First-principles data

[LDA] MoW2NbSi8 [P2/m]: density of states within about 0.4 eV of the Fermi energy = 0.237 states/eV per atom
[GGA-PBE] AlSc4N5 [C2/m] (remark: without LO-TO splitting): top zone-centre optical mode = 640 cm⁻¹
[MACE-MPA-0 (machine-learned potential)] NaTlI2 [P4/mmm], on the lattice of TlInI2 (remark: without LO-TO splitting): top zone-centre optical mode = 117 cm⁻¹
[GFN1-xTB (tight binding)] GeSi3 [P3m1], at 2 GPa: electron effective mass = 0.30 m_e
[PBE+U] Cr2SeO4F2 [C2/c]: enthalpy of formation = -1.86 eV atom⁻¹
[GGA-PBEsol] wurtzite InSb: mean atomic volume = 34.5 Å3/atom; vs measured: InSb (F-43m): volume = 33.98 Å³/atom (diffraction)
[MEAM (force field)] NiCu3 [I4/mmm], +1% uniaxial strain along [100]: mean atomic volume = 11.6 Å3/atom
[PET-OMat-S (machine-learned potential)] Sn2Cu3Ni3 [R-3m]: elastic constant C11 = 218.9 GPa, elastic constant C12 = 113.1 GPa, elastic constant C13 = 87.50 GPa, elastic constant C33 = 231.9 GPa, elastic constant C44 = 27.36 GPa